CaHfIr in P4/nmm, point defect Nb_{Hf}, 1 out of 8 by DFT (PBEsol) -> electronic DOS in a window of about ±0.4 eV centered on the Fermi energy 0.877 states/eV per atom
gallium, (010) surface slab, t ≈ 12 Å, outermost Ga atoms replaced with Al by vdW-DF-cx (remark: doubtful) -> electronic DOS in a window of about ±0.2 eV centered on the Fermi energy 0.406 states/eV per atom
(100) CaMgCu surface in P4/nmm, 16.9 Å thick by SG4 (remark: doubtful: it includes the strain energy of another functional's geometry) -> E_surf 0.86 J m-2
Zr3Pt4Si4 in Immm by DFT (PBEsol) -> Debye temperature (elastic) 392.0 K
AuInSn2 in R3m by PET-OMAD-S (machine-learned potential) (remark: doubtful: it relaxed to a cell whose proportions differ from the given one's by over 8%) -> heat of formation -0.07 eV/atom
Ba2ZnSn in P21/m, (010) surface, 9.6 Å film by HISS -> electron affinity (EA) 2.26 eV
Zr3GeO8 in I-42m, point defect Ru_{Ge}, 1 out of 4 by r2SCAN+D3(BJ) -> calculated widest band gap in the vicinity of the Fermi level 1.687 eV, calculated occupied-unoccupied gap 1.687 eV
(010) RbInP surface in C2/m, 4.2 Å thick by optB88-vdW -> electron affinity (EA) 1.82 eV
double perovskite MgLa2GeO6, point defect Mg_{La}^{0}, 30-atom supercell, elemental reference states by HSE06 hybrid DFT (remark: doubtful: it includes the strain energy of another functional's geometry) -> E_form 6.52 eV
strontium orthostannate in Pbam, point defect V_{Sr}^{0}, 28-atom supercell by HSE06 hybrid DFT -> calculated widest band gap in the vicinity of the Fermi level 2.652 eV, calculated occupied-unoccupied gap 0.562 eV, cell spin magnetic moment 2 μ_B, maximum spin magnetic moment on a single atom 0.610 μ_B [observed: undoped Sr2SnO4 (Cmce): optical gap 4.6 eV (roughly, at an unstated temperature, by optical absorption)]
ZrTa2 in P63/mmc, point defect Ti_{Ta} (6-fold site), 1 out of 24 by HSE06 hybrid DFT -> electronic DOS in a window of about ±0.4 eV centered on the Fermi energy 1.332 states/eV per atom
(110) SrCaMgAsSb surface in Cmc21, 8.7 Å thick by HSE06 hybrid DFT -> calculated band-gap energy 1.25 eV
SrPd4Bi2, (001) surface slab, around 11 Å in thickness, indices relative to the ordered structure's axes, outermost Bi exchanged for As by r2SCAN meta-GGA -> electronic DOS in a window of about ±0.2 eV centered on the Fermi energy 0.573 states/eV per atom
(100) TiNb5 surface in Cmmm, 9.2 Å thick by r2SCAN+SOC -> calculated band-gap energy 0.00 eV
(010) CaAs2 surface in Pnma, 9.4 Å thick by DFT-LDA -> ionisation energy 4.16 eV
Na2ReI6 in P-31m by r2SCAN meta-GGA (remark: not the ground state) -> net magnetic moment μ 0.33 Bohr magnetons per atom